* Ta3SnS8, sheet, on the lattice of Ti3SnS8: optB86b-vdW electron work function 5.24 eV
* PbHfO₃ (P4mm, tetragonal), +0.8% [001] uniaxial strain: DFT (PBEsol) calculated E_gap 2.19 eV; vs experiment: unstrained PbHfO3 (perovskite, Pbam): band gap = 3.4 eV (optical measurement)
* Ti12Pb2TlSn (P-6m2): r2SCAN meta-GGA electronic density of states near the Fermi level (within about 0.4 eV) 1.120 states/eV per atom
* BaSrTi2O6 (P4/mmm): PET-MAD-S 1.6 (machine-learned potential) cell volume per atom 12.3 A^3/atom
* fluorite-type CoSi₂: DFT (PBEsol) electronic density of states near the Fermi level (within about 0.2 eV) 0.339 states/eV per atom, average electron speed at the Fermi level 7.560 10⁵ m/s
* Ga₃As₂Sb (P3m1, trigonal), using the In₃As₂Sb cell parameters: PET-OMAD-S (machine-learned potential) elastic constant C44 23.42 GPa, ν_VRH 0.035, polycrystalline longitudinal elastic wave velocity vl 3.438 km/s, polycrystalline transverse sound velocity 2.387 km/s, θD from the mean sound velocity 247.8 K
* K4Cd2CS2 (P4/mmm), at 2 GPa: DFT (PBE) cell volume per atom 25.6 A^3/atom
* monoclinic InGaO3 (C2/m): DFT (PBE) mean bond length between the In site and its 6 nearest neighbours 2.204 Å
* PdAuAg6 (P4/mmm), -2% uniaxial strain along [001]: SevenNet-0 (machine-learned potential) E(ε) − E(0) 0.680 meV per atom, axial stress under uniaxial loading (tensile positive) -0.602 GPa
* La₂GaAlO₆ (C2/m, monoclinic), (001)-plane biaxial strain: +1%: DFT-LDA (remark: doubtful) hole conductivity effective mass (directional harmonic mean) 1.512 m_0
* Y2InN3 (P-3m1), at 10 GPa: DFT (PBEsol) dilatation ΔV/V -5.055 %
* SnGe₆Si (Cm, monoclinic), +3% biaxial strain parallel to (001), zero out-of-plane strain: DFT (PBEsol) electronic density of states near the Fermi level (within about 0.2 eV) 0.056 states/eV per atom, average in-plane stress (tensile positive) 4.106 GPa